Calculated properties

## KRhTe2 (P-3m1)
rev-vdW-DF2 results
Debye temperature derived from elastic moduli: 224.2 K

## CrNiSe2 (P-31m)
BLYP results
remark: not the ground state; doubtful: it includes the strain energy of another functional's geometry
formation energy from the elements: -0.2 eV/atom

## RbVCl3 (P63/mmc), on the lattice of CsVCl3
mBEEF results
highest spin moment of any atom: 2.687 μ_B
lab value: unstrained RbVCl3 (P63/mmc): ordered moment = 2.31 μB (for V, extrapolated to 0 K, by neutron scattering)

## white tin (Sn), +1% strain applied along the [001] axis
GFN1-xTB (tight binding) results
strain energy: 1.882 meV/atom
stress along the uniaxial loading direction (positive for tension): 2.883 GPa

## geikielite (MgO3Ti)
PET-OMAD-S (machine-learned potential) results
elastic constant C44: 82.15 GPa
Voigt-Reuss-Hill Poisson ratio ν_VRH: 0.278
aggregate compressional wave velocity VP: 8.535 km s⁻¹
aggregate shear-wave velocity VS: 4.734 km s⁻¹
Debye temperature derived from elastic moduli: 724.0 K
lab value: longitudinal speed of sound = 8.38 km/s (ilmenite structure, polycrystal), transverse speed of sound = 4.49 km/s (ilmenite structure, polycrystal), Debye temperature = 687 K (from elastic constants, from the density and sound velocities measured by Liebermann)

## Al4As3In2P3 (P3m1), -2% equibiaxial strain in (0001)
HSE06 hybrid DFT results
lattice strain Δd/d0 of the (0001) planes: 1.085 %

## ordered ZrTe0.75Se1.25 (Cm)
rVV10 results
DOS within ~0.4 eV of EF: 0.231 states/eV per atom
Voigt–Reuss–Hill shear modulus: 19.23 GPa
aggregate Young's modulus Y (VRH): 47.71 GPa
Γ-point frequency of the computational cell's topmost phonon branch: 230.6 cm^-1
enthalpy of mixing ΔH_mix from the P-3m1 end members ZrTe2 and ZrSe2: 10.45 meV/atom
Voigt-Reuss-Hill Poisson ratio ν_VRH: 0.240

## LaAg5 (F-43m)
MACE-MPA-0 (machine-learned potential) results
bulk modulus B0: 70 GPa

## ordered MgBr0.5I1.5 (Pm), -1.5% strain applied along the [010] axis
HSE06+D3 results
calculated minimum vertical band gap: 4.528 eV
strain energy: 1.115 meV/atom
stress along the uniaxial loading direction (positive for tension): -0.704 GPa

## C3GeSi (Cm)
r2SCAN meta-GGA results
hole conductivity effective mass (directional harmonic mean): 0.317 m_0
Γ-point frequency of the computational cell's topmost phonon branch: 950.9 cm^-1

## F2GePb2Te2 (P-4m2)
r2SCAN meta-GGA results
formation energy from the elements: -1.1 eV/atom

## CdZnSi2SbP3 (P1)
MACE-MPA-0 (machine-learned potential) results
V/N: 23 Å^3/atom

## Mg2P4PbSi (I-4)
DFT (PBEsol) results
formation energy from the elements: -0.2 eV/atom

## CdSeTeZn (R3m), same cell size and shape as HgZnSeTe
PET-OMat-S (machine-learned potential) results
lowest optical phonon frequency at Γ (imaginary shown as negative): 36.75 cm^-1

## PdHgF6 (R-3), on the lattice of NiHgF6
DFT (PBEsol) results
calculated energy band gap: 1.7 eV

## CdIn2S2Se2 (C2)
DFT (PBEsol) results
formation energy from the elements: -0.6 eV/atom

## Lu2Mn3NiSn4 (C222)
DFT (PBEsol) results
remark: doubtful
crystallographic density Dx: 9.018 g/cm3

## 3R-MoSe2 (R3m)
PBEsol+DMFT results
largest lasting magnetic moment of any d shell in the paramagnetic regime: 0.048 μ_B
largest instantaneous d-shell magnetic moment: 1.755 μ_B

## ZnVGe (P4/nmm)
DFT (PBEsol) results
bulk modulus B0: 128 GPa

## ordered InAs0.4Sb0.6 (R-3m)
MACE-MPA-0 (machine-learned potential) results
formation energy from the elements: 0.0 eV/atom

## ordered Mg0.5Zn0.5Se (P3m1), at 4.5 gigapascals
r2SCAN meta-GGA results
a-axis length: 4.004 Å
c: 6.580 Å
crystallographic density Dx: 4.500 g/cm3
nearest-neighbor distance averaged over all atoms: 2.432 Å
min. Se–1NN distance: 2.407 Å
d_max from Se to its first coordination shell: 2.517 Å

## Sr4YSc7O16 (Pm), at 8 GPa
r2SCAN meta-GGA results
V/N: 12 Å^3/atom

## HfS4Sn (P-3m1), same cell size and shape as HfTiS4
HSE06+D3(BJ) results
calculated minimum vertical band gap: 2.308 eV

## BrCl3CsMgRb (I4mm), +1% equibiaxial strain in (001)
LAK results
V/N: 31 Å^3/atom

## Ba3Mn2O5 (Immm)
CHGNet 0.3.0 (machine-learned potential) results
remark: not the ground state; doubtful: it relaxed to a cell whose proportions differ from the given one's by over 8%
V/N: 18 Å^3/atom

## As4Be2GeSn (I-4)
r2SCAN meta-GGA results
formation energy from the elements: -0.2 eV/atom

## CH5NO2 (Pc)
rVV10 results
remark: without LO-TO splitting
highest phonon wavenumber at q = 0 (without LO–TO splitting): 3128 cm^-1

## HfMoSi2C4 (P3m1), -1% biaxial strain in the (0001) plane
LDA+SOC results
remark: doubtful: the average over energy may be far from the value at the Fermi level itself, and can even change the other way
DOS within ~0.2 eV of EF: 0.389 states/eV per atom

## O4Ra3Se2Sr3 (P-1), same cell size and shape as Ra3Sr3S2O4
r2SCAN meta-GGA results
remark: without LO-TO splitting
highest phonon wavenumber at q = 0 (without LO–TO splitting): 391 cm^-1

## ReW2 (Cmmm)
HSE06 hybrid DFT results
formation energy from the elements: 0.0 eV/atom

## orthorhombic O5V2 (Pmmn), -0.5% equibiaxial strain in (001)
HSE06 hybrid DFT results
calculated energy band gap: 3.5 eV
lab value: unstrained O5V2 (Pmmn): band gap = 2.4 eV

## Ge2N8SiSn3 (R3m)
DFT-LDA results
hole conductivity effective mass (directional harmonic mean): 0.666 m_0